Within optB88-vdW, SiSn in No. 186 (remark: doubtful: the gap is so narrow that the bands may be crossed or inverted) is found to have a calculated energy band gap of 0.07 eV.

Measurements on SiC (F-43m) find a band gap of 2.3 eV. Within DFT-LDA, 3C-SiC in F-43m is found to have a calculated energy band gap of 1.31 eV.

Within rev-vdW-DF2, MgGe2O3 in No. 99 is found to have a volume per atom of 15.2 Å^3/atom.

GaScO3 in No. 161 (constrained to the ScAlO3 lattice) was studied in DFT (PBE), where its mean nearest-neighbour (NN) spacing equals 1.930 Å and its average Ga-site bond length (6 nearest neighbors) equals 1.978 Å.

cesium platinide (Cs2Pt) in No. 194 was studied in MACE-MPA-0 (machine-learned potential), where its volume per atom equals 42.1 Å^3/atom.

InScSi2O7 in No. 5 was studied in DFT (PBEsol), where its electron effective mass m* equals 0.52 m0.

Within PET-OMat-S (machine-learned potential), rhombohedral aluminium carbide ((0001) plane strained biaxially by -1.6%) is found to have an E(ε) − E(0) of 8.276 meV/atom and an average of the two in-plane principal stresses (tension taken as positive) of -7.273 GPa.

MoWSe4 in No. 187 was studied in rev-vdW-DF2, where its directional harmonic mean hole mass ⟨1/mh*⟩⁻¹ equals 0.944 m0.

Within DFT (PBEsol), a two-dimensional structure of Ru3Se4 (constrained to the Mo3Se4 lattice) is found to have a mean nearest-neighbour (NN) spacing of 2.435 Å, a separation of the outermost nuclei along the surface normal of 10.89 Å and an average distance from the Ru site to its first coordination shell of 2.781 Å.

InAg3Li4S4 in P-43m was studied in DFT (PBEsol), where its calculated direct band gap equals 1.087 eV.

Nb2Pb4O9 in No. 164 was studied in SCAN, where its volume per atom equals 15.8 Å^3/atom.

Within vdW-DF2, RhPt3O8 in P2/m is found to have a highest spin moment of any atom of 0.400 μ_B.